With rev-vdW-DF2, we obtain for the reaction Al(acac)* → Al* + acac* on Al-terminated θ-CuAl2(001) (acac: acetylacetonate) (remark: this method missed its lab check; the surface itself rearranges; DFT didn't follow the whole path) an activation barrier from the adsorbed reactant of 0.63 eV.

With ωB97M-V/SMD//B3LYP-D4, we obtain for the aqueous cleavage of the Sb-O bond of Sb(OH)2-OSb(OH)2 (a cluster model of the native oxide of a III-V compound of Sb) by OH⁻ (3 further explicit waters, etchant at 1 mol/L, associative path) (remark: this method missed its lab check) a Gibbs energy barrier at 25 °C (largest rise from the reactants or any minimum reached first) of 26.1 kJ/mol, a log10 of the Eyring rate per bond in s⁻¹ (25 °C, 1 mol/L of etchant) of 8.2 and a log10 of the second-order Eyring rate constant per bond in L mol⁻¹ s⁻¹ (25 °C, dilute limit) of 8.2.

Calculations on one H2 molecule in amorphous-phase Al2O3 (at one cell's bottleneck, in a ring of 6 Al and 6 O atoms, centred 1.62 Å from the nearest atom of the undisturbed glass, closest contact H to Al 1.91 Å) with transition-state theory on r2SCAN+rVV10 (remark: not checked against measurements; a learned potential made the glass; uncertain by an order of magnitude or more; a real film may be far more permeable) yield a log10 of the permeability in mol/(m s Pa) (that cell's, dilute gas, 25 °C) of -61.3, a log10 of the permeability in mol/(m s Pa) (that cell's, dilute gas, 200 °C) of -43.7 and a log10 of the permeability in mol/(m s Pa) (that cell's, dilute gas, 400 °C) of -34.8.

Calculations on an O atom (bonded to 2 Ga and 1 Zn at 1.87 to 1.93 Å) in amorphous InGaZnO4 of low density (5.53 g/cm³) (defect-free, quenched sample 7) with LAK on r2SCAN geometries (remark: such values missed their lab check; a learned potential made the glass) yield a quadrupole coupling C_Q of ¹⁷O of 4.44 MHz.

With rev-vdW-DF2, we obtain for the (100) facet of iridium monosilicide (IrSi) (space group Pnma, no. 62) (outer planes as cut: Si/Ir2/Si/Si at depths of 0.0/1.0/2.0/2.8 Å, axes: 5.6 × 3.3 × 6.3 Å) (remark: not checked against measurements) a work function of 5.12 eV. Experiment gives IrSi (Pnma) a work function of 5.08 eV (photoemission in UHV).

With HSE06 ΔSCF on r2SCAN+rVV10 geometries, we obtain for a surface O atom (bonded to 3 Zr; 1.8 Å below the surface's top heavy atom; one of 3 alike) of hydroxylated (-111) face of monoclinic-phase ZrO2 bearing 4.5 bridging OH groups per square nanometer (remark: its lab check passed, but had no case like this) a core-level O 1s binding energy (from the vacuum level, calibrated to one measured line) of 534.33 eV and a core-level O 1s binding-energy shift (relative to the substrate's own line) of -0.31 eV.

Calculations on gaseous HfCpCl3 (10 Pa in 100 Pa of N2) with unimolecular rate theory on r2SCAN-D4//PBE0-D3(BJ) (remark: the same calculation in ωB97M-V missed its lab check on main-group rates) yield a log10 of an upper bound on the total one-step unimolecular decomposition rate in s⁻¹ (100 °C) of -36.6, a log10 of an upper bound on the total one-step unimolecular decomposition rate in s⁻¹ (200 °C) of -24.5, a log10 of an upper bound on the total one-step unimolecular decomposition rate in s⁻¹ (300 °C) of -16.7, a log10 of an upper bound on the total one-step unimolecular decomposition rate in s⁻¹ (400 °C) of -11.2 and a temperature at which an upper bound on the total one-step unimolecular decomposition rate reaches 0.01 s⁻¹ of 680 °C.

With HSE06-D3(BJ)//r2SCAN+rVV10 with a ωB97M-V cluster correction, we obtain for the etch step (*NH)(*O)2SiF + HF(g) + NH3(g) → (*NH)(*O)SiF2 + *OH + NH3(g) (HF breaking the Si-O back bond, with NH3 as the proton's relay; NH in place of one of the site's O neighbours) on hydroxylated (101) face of α-cristobalite (SiO2) bearing 4.9 Q³ silanols per nm² (1.63 nm² cell) (remark: not checked against measurements; a better way to the gas may need less) a desorption energy of the gaseous product of 0.54 eV.

Calculations on a surface Mo atom (bonded to H and 10 Mo; level with the adsorbate-free surface's top heavy atom; one of 2 alike) beside the adsorbed product of the step N2H4 → NHNH2* + H* (N2H4 dissociates at a bond to H) on adsorbate-free Mo(110) (coverage 0.89 per nm²) with r2SCAN on r2SCAN+rVV10 geometries (remark: the product may have lower forms) yield a Bader charge of Mo (ground state) of 0.08 e, a Bader charge of Mo (with the core hole, counting its charge) of -0.36 e and a range of the initial-state Mo 3d5/2 shifts over the like atoms (highest less lowest) of 0.06 eV.

Calculations on InMe3 adsorbed on bare hexagonal La2O3(0001) (coverage 0.83 per nm², intact) with r2SCAN+rVV10 (remark: not checked against measurements) yield an adsorption energy (negative if bound) of -1.73 eV.

Calculations on subsurface interstitial O under the Si-terminated MnP-type RhSi(011) surface (axes b < a < c, 1.3 O atoms/nm², most stable site up to 2.15 Å deep) with rev-vdW-DF2 (remark: this method missed its lab check on pure metals) yield an absorption energy (O taken from gaseous H2O minus H2, negative if exothermic) of 1.92 eV and an energy relative to O on the surface of 1.81 eV.

Calculations on an O atom (bonded to 1 In and 2 Ga at 1.86 to 2.24 Å) in amorphous In-Ga-Zn oxide (In:Ga:Zn = 1:2:1) (defect-free, quenched sample 2) with r2SCAN with semicore states (remark: such values missed their lab check; a learned potential made the glass) yield a quadrupole coupling C_Q of ¹⁷O of 4.68 MHz.